Formula & Symmetry & System & Method & Result & measured \\
\hline
GaAlAsSb & P3m1 & at 8 GPa & DFT-r2SCAN & unit-cell edge length a 4.023 angstrom; c lattice constant 6.660 angstrom; D$_{calc}$ 5.218 g/cc; mean distance to the closest neighbouring atom 2.433 angstrom; shortest bond length from Al to its first coordination sphere 2.426 angstrom; maximum distance from Al to its first-shell neighbors 2.589 angstrom & - \\
RbKS & P4/nmm & - & DFT-PBEsol & bulk elastic modulus 18 GPa & - \\
WVC2 & P31m & on the lattice of WTiC2 & DFT-r2SCAN & mean distance to the closest neighbouring atom 2.059 angstrom; average distance from the V site to its first coordination shell 2.120 angstrom & - \\
Ga$_{5}$PAs$_{4}$ & I$\bar{4}$m2 & - & WC & calculated smallest direct gap 0.661 eV & Ga5PAs4 (alloy, F-43m): band gap 1.62 eV (300 K) \\
B3As2N & P3m1 & - & DFT (LDA) & heat of formation -0.04 eV/atom & - \\
Ti$_{2}$Nb$_{2}$VN$_{5}$ & P3m1 & - & HISS & calculated E$_{gap}$ 0.00 eV & - \\
KTlS$_{3}$ & Cmc2$_{1}$ & - & DSH & calculated E$_{gap}$ 2.31 eV & - \\
MgGeP$_{2}$O$_{8}$ & C2/m & - & DFT-PBEsol & effective mass of electrons 0.57 m₀ & - \\